{"formula": "In7GaAs4Bi4", "sg": "Pm", "case": "+1% uniaxial strain along [010], other dimensions held", "xc": "r²SCAN", "mean NN distance [Å]": 2.708, "minimum distance from Bi to its nearest neighbors [Å]": 2.733, "longest Bi bond length in the first coordination shell [Å]": 2.939}
{"formula": "Co2LaB2", "sg": "I4/mmm, no. 139", "measured": "band gap = 0 eV (metallic, no gap)", "xc": "HSE", "calculated E_g [eV]": 0.00}
{"formula": "ZrTi3Se8", "sg": "R-3m", "xc": "rVV10", "density of electronic states g(E) within roughly 0.4 eV on either side of the Fermi level [states/eV per atom]": 0.311, "G_VRH [GPa]": 13.67, "Young's modulus (Voigt–Reuss–Hill average) [GPa]": 36.23, "elastic stiffness coefficient c11 [GPa]": 99.16, "elastic stiffness coefficient c12 [GPa]": 24.67, "elastic stiffness coefficient c13 [GPa]": 13.72}
{"formula": "Mn2Co5Pt", "sg": "P4mm", "xc": "MS-PBEl", "calculated E_g [eV]": 0.00}